DFT results

monoclinic Sc₂SnSe₄ (#12)
functional: PBEsol
remark: without LO-TO splitting
top optical phonon: 272 cm⁻¹

hexagonal zirconium silicate (#186)
functional: GAM
remark: without LO-TO splitting
top optical phonon: 1083 cm⁻¹
experiment: ZrSiO4 (zircon, tetragonal, I41/amd): highest zone-centre phonon = 1008 cm⁻¹ (Raman spectroscopy)